| Crystal | Symmetry | System | Theory | Average volume per atom [Å^3/atom] | experimental value |
|---|---|---|---|---|---|
| Ti3Ag | Pm-3m | - | DFT (PBE) | 17.2 | Ti3Ag (P4/mmm): volume 17.31 Å³/atom (diffraction) |
| Ni2Pt | P2/m | - | EAM (force field) | 11.9 | - |
| Cu3Ba2ScO7 | Pmmm | - | MACE-MPA-0 (machine-learned potential) | 13.4 | - |
| CdZnO2 | Cm | - | DFT (PBE) | 14.6 | - |
| GaZn2Zr | P4/mmm | - | DFT (PBEsol) | 16.1 | - |
| CsCd4As3 | R-3m | - | r2SCAN meta-GGA | 28.3 | CsCd4As3 (P4/mmm): volume 27.29 Å³/atom (200 K, diffraction) |
| InNiZr2Li | Cmmm | - | DFT-LDA | 17.3 | - |
| LuNi2B2C | I4/mmm | +1.5% biaxial strain in the (001) plane | DFT (PBEsol) | 10.4 | - |
| GeNbCSn | Pmm2 | - | DFT (PBE) | 20.8 | - |
| BiAgAuPd | R-3m | at 5 GPa | PET-OMAD-S (machine-learned potential) | 17.9 | - |
| AgIn | R-3m | - | DFT (PBEsol) | 19.9 | - |
| AlScInN3 | P21 | - | DFT (PBE) | 13.6 | - |
| Zn2CaSb2 | P-3m1 | +1.5% biaxial strain in the (0001) plane | DFT (PBE) | 26.9 | unstrained Zn2CaSb2 (P-3m1): volume 25.50 Å³/atom (diffraction) |
| rutile-type ZrO2 | P42/mnm | - | rSCAN | 12.8 | ZrO2 (P21/c): volume 11.72 Å³/atom (diffraction) |
| SnBe2SiN4 | I-4 | - | SevenNet-0+D3(BJ) (machine-learned potential) | 9.6 | - |
| SiGe5N8 | Pm | +0.75% biaxial strain in the (010) plane | PET-OMat-S (machine-learned potential) | 12.5 | - |
| K5Cd2As3 | I4/mmm | - | r2SCAN meta-GGA | 30.1 | - |
| ZnCdS2 | P3m1 | +3% biaxial strain in the (0001) plane | DFT (PBE) | 24.0 | - |
| Ca2CuVF10 | P-1 | - | PBE+U | 16.0 | - |
| CaF2-type NiSi2 | - | at 12 GPa | DFT (PBEsol) | 12.2 | NiSi2 (Fm-3m) at ambient pressure: volume 13.17 Å³/atom (diffraction) |
| corundum V2O3 | R-3c | -2% biaxial strain in the (10-10) plane | MACE-MPA-0 (machine-learned potential) | 10.5 | unstrained V2O3 (R-3c): volume 9.88 Å³/atom (diffraction) |
| LaTiO2S | P4/mmm | - | DFT (PBE) | 15.4 | - |
| Mo3WTe8 | Pmm2 | - | DFT-LDA | 24.2 | - |
| Mg4CdO5 | I-4m2 | -2.4% biaxial strain in the (001) plane | PET-OMat-S (machine-learned potential) | 12.9 | - |
| AlInGa2P4 | P3m1 | P3m1 order with 30% unlike pairs | GFN1-xTB (tight binding) | 23.0 | - |
| ReMnCa3O7 | I4mm | - | DFT (PBEsol) | 11.8 | - |
| Sm9Mo4Fe | P63/mmc | - | DFT (PBE) | 25.3 | - |
| AlCu2Ni | P2/m | - | optB88-vdW | 12.1 | - |
| PdSn4 | Ccce | -1.5% biaxial strain in the (100) plane | PET-OMat-S (machine-learned potential) | 24.5 | unstrained PdSn4 (Ccce): volume 23.55 Å³/atom (diffraction) |
| SnGeSi2O8 | Pmmm | - | MACE-MPA-0 (machine-learned potential) | 9.6 | - |
| WHfC2 | R-3m | -1.2% biaxial strain in the (11-20) plane | r2SCAN meta-GGA | 11.1 | - |
| MgZnO2 | P3m1 | -1.5% biaxial strain in the (0001) plane | DFT (PBEsol) | 11.7 | - |